Computed values

Compound  Symmetry  System  experiment  Theory  Atomic volume [Å³/atom]
In2GaNAs2  P3m1  at p = 1.5 GPa  -  PET-OMAD-S (machine-learned potential)  21.8
δ-MoN  P6_3mc  +2% (0001) biaxial strain  unstrained MoN (P63mc): volume = 10.01 Å³/atom (diffraction)  PET-OMat-S (machine-learned potential)  10.4